First-principles data

tetragonal BaH2GeO4 (I-42d), at p = 6 GPa | PBEsol (remark: doubtful) | harmonic mean of the directional hole effective masses: 3.907 m₀
tetragonal InBN2 (P-4m2) | PBEsol | harmonic mean of the directional hole effective masses: 0.301 m₀
trigonal Hf2ZrO6 (P-3m1) | SCAN | harmonic mean of the directional hole effective masses: 0.707 m₀
rhombohedral SrBi2TiO6 (R32) | PBEsol | harmonic mean of the directional hole effective masses: 0.565 m₀
monoclinic ordered CdTe0.5Se0.5 (Cm) | PBE | harmonic mean of the directional hole effective masses: 0.150 m₀
ZnTe (F-43m) | rSCAN | harmonic mean of the directional hole effective masses: 0.225 m₀ [lab value: hole mass = 0.6 m_e (zinc blende, single value)]
orthorhombic Sr2HfTiO6 (Amm2), under uniaxial strain of -4.5% in the [010] direction, other dimensions fixed | PBEsol (remark: doubtful) | harmonic mean of the directional hole effective masses: 1.380 m₀ | strain-induced change in total energy: 25.97 meV atom⁻¹
CdHgZn2S4 (P3m1), at 8 GPa | PBE+D3(BJ) | harmonic mean of the directional hole effective masses: 0.368 m₀
Y2O3 (R-3c), -1.6% biaxial strain in the (11-20) plane | WC (remark: doubtful) | harmonic mean of the directional hole effective masses: 1.691 m₀
cubic cesium lead bromide (Pm-3m), at p = 2 GPa | PBE | harmonic mean of the directional hole effective masses: 0.131 m₀ | G_Hill: 9.72 GPa | Young's modulus E in the Hill approximation: 26.09 GPa | C11: 62.61 GPa | C12: 9.87 GPa [lab value: CsPbBr3 (Pnma) at ambient pressure: hole mass = 0.26 m_e (angle-resolved photoelectron spectroscopy), Young's modulus = 15.8 GPa]
monoclinic LiAg3Cl4 (C2/m), +3% equibiaxial strain in (001), other strain components zero | PBE+D3(BJ) (remark: doubtful: the differences between the cells may be largely numerical noise or rounding) | harmonic mean of the directional hole effective masses: 1.119 m₀
Pb2MgSe2Te (P-3m1), +2.4% uniaxial strain along [0001] | r²SCAN | harmonic mean of the directional hole effective masses: 0.238 m₀ | strain-induced change in total energy: 2.964 meV atom⁻¹ | uniaxial stress (+ tensile, − compressive): 1.447 GPa
cubic cesium iodide (CsI) (Fm-3m), -1.5% (001) biaxial strain | PBEsol | harmonic mean of the directional hole effective masses: 1.078 m₀ | strain-induced change in total energy: 2.397 meV atom⁻¹ | mean biaxial stress (tension positive): -0.460 GPa
trigonal Cd2Zn2S3Se (P3m1) | GLLB-SC | harmonic mean of the directional hole effective masses: 0.406 m₀
rhombohedral ordered Ge1.5Si1.5N4 (R3), sheared by +4.5% between the [0001] and [11-20] axes | RPBE (remark: doubtful) | harmonic mean of the directional hole effective masses: 1.289 m₀
MgGeSn2O6 (R3) | PBE+U | harmonic mean of the directional hole effective masses: 1.912 m₀
Li3Ag2F5 (Immm), +1.6% biaxial strain in the (001) plane, other dimensions held | PBEsol+D3(BJ) | harmonic mean of the directional hole effective masses: 2.485 m₀
monoclinic Al2Ga2P2AsSb (Cm), -1.5% equibiaxial strain in (100), other strain components zero | PBEsol | harmonic mean of the directional hole effective masses: 0.199 m₀ | strain-induced change in total energy: 6.071 meV atom⁻¹ | mean biaxial stress (tension positive): -2.824 GPa
tetragonal Na3CuO3 (P42/mnm), -0.75% (110) biaxial strain | PBEsol (remark: doubtful) | harmonic mean of the directional hole effective masses: 8.617 m₀
monoclinic ordered WSe0.25S1.75 (Cm), -1% (100) biaxial strain | GFN1-xTB (tight binding) (remark: doubtful: it relaxed to a cell whose proportions differ from the given one's by over 8%) | harmonic mean of the directional hole effective masses: 0.725 m₀ | strain-induced change in total energy: 2.627 meV atom⁻¹ | mean biaxial stress (tension positive): -2.459 GPa
tetragonal AlBN2 (P-4m2), -3.6% (001) biaxial strain | r²SCAN (remark: doubtful) | harmonic mean of the directional hole effective masses: 0.841 m₀
monoclinic Li2CuTeS3I (Cm) | GLLB-SC | harmonic mean of the directional hole effective masses: 0.682 m₀
monoclinic ScAl3O6 (Pm), cell parameters taken from GaAl3O6 | rSCAN | harmonic mean of the directional hole effective masses: 0.864 m₀
cubic potassium hexachlorostannate (Fm-3m) | PBE (remark: doubtful) | harmonic mean of the directional hole effective masses: 1.625 m₀
cubic lead metasilicate (PbSiO3) (Pm-3m), -1.6% (111) biaxial strain | PBE+SOC | harmonic mean of the directional hole effective masses: 0.465 m₀
cubic rubidium tin bromide (RbSnBr3) (Pm-3m) | r²SCAN | harmonic mean of the directional hole effective masses: 0.057 m₀
trigonal Te2MoO9 (P-3m1), at p = 6 GPa | PBEsol (remark: doubtful) | harmonic mean of the directional hole effective masses: 1.249 m₀
orthorhombic PZT 50/50 (Pb2ZrTiO6) (Amm2) | PBE+U | harmonic mean of the directional hole effective masses: 0.553 m₀
TiSiO4 (P-3m1), at 8 GPa | LDA | harmonic mean of the directional hole effective masses: 1.028 m₀
Mg2GeO2Se2 (Cm), -4.5% uniaxial strain along [010] | vdW-DF-C09 (remark: doubtful) | harmonic mean of the directional hole effective masses: 1.321 m₀
trigonal In2GaAlN4 (P3m1), +1.5% (11-20) biaxial strain | PBE | harmonic mean of the directional hole effective masses: 0.182 m₀ | strain-induced change in total energy: 5.288 meV atom⁻¹ | mean biaxial stress (tension positive): 4.245 GPa
ScInGaN3 (Imm2) | LDA | harmonic mean of the directional hole effective masses: 0.812 m₀